Calculated properties

| compound | symmetry | system | functional | calculated band gap [eV] | experiment |
|---|---|---|---|---|---|
| NaLiAl2Te4 | I-42m | - | HSEsol | 2.10 | - |
| HgCdSe2 | P-4m2 | - | HSE06+D3 | 0.69 | - |
| Ca2CO4 | Pnma | - | HSE | 7.12 | - |
| diiodine tetroxide (IO2) | Fdd2, orthorhombic | - | evGW0 | 3.80 | - |
| RbV(CO3)2 | R-3m, rhombohedral | - | r2SCAN+rVV10 | 0.65 | - |
| bismuth trichloride (BiCl3) | P63, hexagonal | - | HSE | 4.19 | - |
| RbCuSe | P63/mmc, hexagonal | - | HSE | 1.23 | - |
| MgCdSiS4 | I-4 | - | HSE | 3.62 | - |
| Li4CaCdO4 | P-3m1, trigonal | - | HSE | 4.26 | - |
| LiMoO2 | P-1, triclinic | - | HSEsol | 1.81 | - |
| MgBeTe2 | Pmc21, orthorhombic | - | r2SCAN+rVV10 | 2.66 | - |
| Na3NCl6 | P-1, triclinic | start: HSE06 | GW (G0W0@HSE06) | 6.54 | - |
| NH4SiCl3 | R3c, rhombohedral | - | HSE | 4.35 | - |
| Na2AgBr3 | P-3m1, trigonal | - | optB86b-vdW | 2.41 | - |
| ScMgGa | F-43m, cubic | - | HSE06 with spin-orbit coupling | 0.24 | - |
| Cs3PtO3I | P63/m | - | HSE | 2.95 | - |
| dimanganese trioxide (Mn2O3) | C2/c, monoclinic | - | r²SCAN | 0.65 | Mn2O3 (ζ, perovskite, P-1): band gap 0.45 eV (direct) |
| Co3Cr2F15 | C2/c | - | r2SCAN+U | 1.09 | - |
| Cs2Zn3TeS3 | Pna21, orthorhombic | - | HSEsol | 3.34 | - |
| BeMnCl4 | Cmcm | - | r2SCAN+rVV10 | 3.39 | - |
| silver(I) selenide (Ag2Se) | P6222, hexagonal | - | HSE | 0.00 | Ag2Se (β): band gap 0.07 eV |
| PbAu2S2 | I41/amd, tetragonal | - | HSE | 1.63 | - |
| rubidium hexachloroplumbate(IV) (Rb2PbCl6) | Fm-3m, cubic | - | HSE | 2.39 | - |
| elpasolite K2NaAlH6 | - | - | r2SCANh | 3.67 | - |
| Ag2HgO2 | C2/m | - | HSE | 1.52 | - |
| NaAgPdBr6 | R3, rhombohedral | - | HSE | 1.19 | - |
| KCuZnTe2 | Cccm | - | r²SCAN | 1.52 | - |
| Ba2YCuS4 | C2/m, monoclinic | - | HSE | 1.73 | - |
| AgScSe2 | P212121 | start: r²SCAN | GW (G0W0@r2SCAN) | 1.85 | - |
| KI3 | Pnma | - | r2SCAN+rVV10 | 1.92 | - |
| CsTaN2 | I-42d, tetragonal | - | HSEsol | 3.23 | CsTaN2 (Fd-3m): band gap 2.2 eV (powder, diffuse reflectance) |
| GdRh5H3 | P31m, trigonal | - | r²SCAN | 0.00 | - |